Computed values

We ran SCAN on the (11-20) surface of Al2AsSb in R3m (10.5 Å film) and found that its electron affinity is 4.5 eV.
When zirconium titanate in C2/m, No. 12 is calculated with PBE, the volume is 13 Å³/atom.
We ran PET-OMAD-S+D3(BJ) (machine-learned potential) on a nanosheet of tantalum iridium telluride in Pmn2$_{1}$, No. 31 (N = 2 layers) and found that its cleavage energy is 1.0 J/m2.
We ran PBEsol on Br$_{3}$ClCu$_{4}$ in P$\bar{4}$3m, No. 215 and found that its bulk modulus is 56 GPa.
When Ge$_{2}$N$_{2}$O in Cmc2$_{1}$, No. 36 is calculated with MACE-MPA-0 (machine-learned potential), the bulk modulus is 81 GPa.
We ran LDA on a (11$\bar{2}$0)-oriented CCrMoN surface in P3m1, No. 156 (film thickness 8.4 Å) (remark: doubtful) and found that its work function is 4.7 eV.
We ran PBE+D3(BJ) on S$_{2}$Sb$_{4}$SeTe$_{3}$ in P1, No. 1 and found that its density is 5.946 g/cm³, its mean distance to the nearest neighbour is 2.781 Å, its lattice constant a is 8.173 Å, its lattice constant b is 8.190 Å, its lattice constant c is 10.02 Å and its mean distance from S to its 3 nearest neighbours is 2.704 Å.
When a sheet of CoNiBr4 in C2/m (1 layer) is calculated with rev-vdW-DF2 (remark: doubtful: the cells may be in different spin or electronic states, so their differences needn't come from the stated change), the electron affinity is 5.9 eV.
We ran WC on Al$_{2}$CoRu in Fm$\bar{3}$m, No. 225 (remark: doubtful) and found that its density of states within about 0.4 eV of the Fermi level is 0.512 states/eV per atom.
We ran CHGNet 0.3.0+D3(BJ) (machine-learned potential) on a (110)-oriented bismuth tantalate surface in I4$_{1}$/amd, No. 141 (film thickness 10.6 Å) and found that its surface energy is 0.8 J/m2.
We ran LDA on the (11-20) surface of AsP in R3m (16.3 Å film) and found that its work function is 5.0 eV.
We ran PET-MAD-S 1.6+D3(BJ) (machine-learned potential) on a (010)-oriented AlGa$_{3}$N$_{2}$P$_{2}$ surface in Cm, No. 8 (film thickness 3.5 Å) and found that its surface energy is 0.8 J/m2.
We ran HSE06@PBE on AlGaN$_{2}$ in Cm, No. 8 and found that its computed widest gap near the Fermi level is 4.106 eV and its computed gap between filled and empty levels is 4.106 eV.
We ran PBEsol on RbBF4 in Cmcm and found that its formation energy is -3.0 eV/atom. In the lab, RbBF4 (Pnma) shows a formation enthalpy of -1880 kJ/mol (298.15 K, National Bureau of Standards critical evaluation of thermochemical measurements).
When a (11$\bar{2}$0)-oriented thallium indium disulfide-II surface (film thickness 3.8 Å) is calculated with PET-MAD-S 1.6 (machine-learned potential), the surface energy is 0.2 J/m2.
When a (11$\bar{2}$0)-oriented CaF$_{6}$Sr$_{2}$ surface in P$\bar{3}$m1, No. 164 (film thickness 3.9 Å) is calculated with PET-MAD-S 1.6+D3(BJ) (machine-learned potential), the surface energy is 0.7 J/m2.
When a (11$\bar{2}$0)-oriented Al$_{2}$AsP surface in R3m, No. 160 (film thickness 5.9 Å) is calculated with PBE0@PBE, the computed band gap is 1.6 eV.
We ran LDA on a (010)-oriented As$_{3}$Ga$_{4}$P surface in Cm, No. 8 (film thickness 6.0 Å) and found that its electron affinity is 4.9 eV.
We ran PBE on Al substituting for Sn in TaSnSe4 in P-3m1 (1 in 4) and found that its density of states within about 0.4 eV of the Fermi level is 0.386 states/eV per atom.
When HfN$_{2}$Nb in Pmma, No. 51 is calculated with r2SCAN+SOC, the density of states within about 0.4 eV of the Fermi level is 0.391 states/eV per atom.
We ran PBEsol on Si at the In position (SiIn) (next to 4 Sb) in AlAsIn$_{2}$Sb$_{2}$ in P3m1, No. 156 (dopant: Si, 5.56%) and found that its lattice constant a is 4.404 Å, its lattice constant c is 10.83 Å, its mean distance from the doped site to its 4 nearest neighbours is 2.612 Å and its change in volume per atom is -0.641 %.
When the (110) surface of Mg2SO in P4/mmm (4.9 Å film) is calculated with PBE, the surface energy is 0.1 J/m2.
When Pd at the Ni position (PdNi) in CoFeNiPt in Pmmm, No. 47 (dopant: Pd, 25%) is calculated with PBEsol, the lattice constant a is 3.627 Å, the lattice constant b is 3.651 Å, the lattice constant c is 3.687 Å, the mean distance from the doped site to its 12 nearest neighbours is 2.627 Å and the change in volume per atom is 2.506 %.
We ran PBEsol on Al$_{2}$AsGaPSb in P1, No. 1 (remark: doubtful) and found that its electron effective mass is 0.34 m_e.